Task: estimate the r2SCANh result for triclinic NiGa15AlSn7O40 (P1).
Answer: V/N 11.7 Å³/atom

Q: What does r2SCAN+rVV10 give for the (10-13) surface of Ga2SeS (P63mc) (remark: may be polar)?
A: The γ_surf is 0.83 J m⁻².

Task: estimate the an estimate of Ce³⁺'s light (PBEsol ΔSCF and a learned potential's force constants, scaled to measurement) result for triclinic Gd8Lu4Al17Si3O45N3 (P1) (site: Gd1).
Answer: est. Ce(III) 5d-to-4f transition energy in emission 1.80 eV

Q: What does r2SCAN+rVV10 give for cubic Na12Ag3GaCl16 (Im-3m)?
A: The formation energy with respect to competing phases is 58 meV atom⁻¹.